Q: What does PET-OMat-S (machine-learned potential) give for L12 SnNi$_3$?
A: The volume is 13 Å³/atom.
In experiments on it, the volume is 13.03 Å³/atom (diffraction).

Task: estimate the MACE-MPA-0+D3(BJ) (machine-learned potential) result for LaLuAl$_2$O$_6$ (R32) (uniaxial strain ε = +1% along [0001]).
Answer: energy relative to the unstrained cell 1.118 meV/atom and uniaxial stress, positive in tension 3.408 GPa

Q: What does LDA give for AgCu$_2$Ti (F-43m)?
A: The formation energy is 0.0 eV/atom.

Task: estimate the PET-OMat-S (machine-learned potential) result for Sc$_2$Ru$_3$Co$_3$C$_2$ (P-4m2).
Answer: elastic constant C44 92.75 GPa, Poisson's ratio (Hill average) 0.274, longitudinal speed of sound in a polycrystal 6.715 km/s, transverse speed of sound in a polycrystal 3.745 km/s and elastic Debye temperature 536.3 K

Q: What does MACE-MPA-0 (machine-learned potential) give for Sr3Ru2O5Br2 (I4/mmm)?
A: The volume is 18 Å³/atom.

Task: estimate the PBE result for Si2CGe (Pmn21) (+1.5% biaxial strain in the (001) plane).
Answer: density of states within about 0.2 eV of the Fermi level 0.114 states/eV per atom

Task: estimate the PBEsol result for FeCr$_2$S$_4$ (Fd-3m) (+2.4% strain along [110], no Poisson relaxation).
Answer: mean distance to the nearest neighbour 2.277 Å, shortest distance from Fe to its first shell of neighbours 2.236 Å and longest distance from Fe to its first shell of neighbours 2.247 Å

Q: What does PBE give for InAlPBi (P3m1)?
A: The density of states within about 0.2 eV of the Fermi level is 0.246 states/eV per atom and the mean Fermi velocity is 3.423 10⁵ m/s.

Task: estimate the RPBE+D3 result for AlB$_3$As$_4$ (P-43m) ((001) biaxial strain, ε = -1.5%).
Answer: hole mass (harmonic mean over directions) 0.222 m_e, energy relative to the unstrained cell 5.063 meV/atom and mean in-plane stress, positive in tension -3.381 GPa

Task: estimate the PBE result for cubic perovskite CsCdF3 (+3.6% axial strain along [001] at fixed cross-section).
Answer: energy relative to the unstrained cell 6.104 meV/atom and uniaxial stress, positive in tension 2.611 GPa

Q: What does PBE give for PtPdCo2Si4 (Pm) (-3% uniaxial strain along [010], other dimensions held)?
A: The mean distance to the nearest neighbour is 2.308 Å, the shortest distance from Pt to its first shell of neighbours is 2.421 Å and the longest distance from Pt to its first shell of neighbours is 2.891 Å.

Task: estimate the r²SCAN result for KTiAsCl$_2$ (P-6m2) (remark: doubtful: the gap is so narrow that the bands may be crossed or inverted).
Answer: theoretical smallest direct gap 0.537 eV